Ni₅AlSi (No. 123) / r2SCAN / R at λ = 450 nm 55 % / R at λ = 550 nm 63 % / R at λ = 633 nm 67 % / R at λ = 650 nm 68 %
C₂₂H₁₂S₂ (No. 1) / r2SCAN+rVV10 / V/N 10.2 Å^3/atom [measured: volume = 10.47 Å³/atom (93 K, diffraction)]
Ca₂LaZn₉ (No. 166) / r2SCAN / elastic tensor component C11 106 GPa / elastic tensor component C12 45.9 GPa / elastic tensor component C13 42.2 GPa / elastic tensor component C33 120 GPa / elastic tensor component C44 42.1 GPa / elastic tensor component C14 0.1 GPa
Na₂MoS₄ (No. 11) / r2SCAN+rVV10 shifted to the HSE06 gap / refractive index in the long-wavelength limit 2.50 / high-frequency relative permittivity 6.26 / real refractive index (589 nm) 2.95 / Δn (long-wavelength limit) 0.020 / birefringence value (Δn) at λ = 589 nm 0.091 / direct optical absorption onset E_onset at 1 μm⁻¹ 2.27 eV
Ba2MgRh (R3m) / r2SCAN+rVV10 / principal EFG component Vzz at the Mg site 2.12 ×10²¹ V/m² / asymmetry parameter of the electric field gradient at Mg 0.00 / unsigned quadrupole coupling constant (QCC) of Mg 10.2 MHz / highest Mg NQR frequency 3.06 MHz / principal EFG component Vzz at the Rh site 3.67 ×10²¹ V/m² / asymmetry parameter of the electric field gradient at Rh 0.00
Ba7Ge6 (Pnma) / r2SCAN / modulus of rigidity (G) 17.7 GPa / Young's modulus 43.7 GPa / negative ratio of transverse to axial strain 0.24 / crystal density 5.06 g/cm3 / bulk modulus (K) 27.1 GPa / A^U 0.33
ScAgZn₄ (No. 191) / r2SCAN / principal EFG component Vzz at the Zn site 4.99 ×10²¹ V/m² / asymmetry parameter of the electric field gradient at Zn 0.00 / unsigned quadrupole coupling constant (QCC) of Zn 14.7 MHz / highest Zn NQR frequency 4.41 MHz
Y₅InTe₄ (No. 87) / r2SCAN+rVV10 / Fermi-level DOS projected onto Y 4d orbitals (per eV per Y atom) 0.58 / Fermi-level DOS projected onto In 5s orbitals (per eV per In atom) 0.005 / Fermi-level DOS projected onto In 5p orbitals (per eV per In atom) 0.23 / Fermi-level DOS projected onto Te 5s orbitals (per eV per Te atom) 0.004 / Fermi-level DOS projected onto Te 5p orbitals (per eV per Te atom) 0.066
AcO(OH) (No. 4) / r2SCAN / conduction-band density-of-states effective mass 0.40 m0 / effective DOS Nc (T = 300 K) 6.4e+18 cm⁻³ / energy separation to the next conduction band 1.31 eV / hole eff. mass 2.5 m0 / hole density-of-states effective mass 8.0 m0 / valence-band effective DOS at 300 K 5.7e+20 cm⁻³
Au₂PbP₂ (No. 63) / r2SCAN / elastic tensor component C44 20.2 GPa / elastic tensor component C55 17.1 GPa / elastic tensor component C66 16.3 GPa
Y₅PdS₄ (No. 12) / r2SCAN / density of states at the Fermi energy 0.45 per eV per atom
KNaPdTe₂ (No. 36) / r2SCAN+rVV10 shifted to the HSE06 gap / refractive index in the long-wavelength limit 2.80 / high-frequency relative permittivity 7.83 / real refractive index (589 nm) 3.99 / Δn (long-wavelength limit) 0.851 / birefringence value (Δn) at λ = 589 nm 2.286 / direct optical absorption onset E_onset at 1 μm⁻¹ 1.84 eV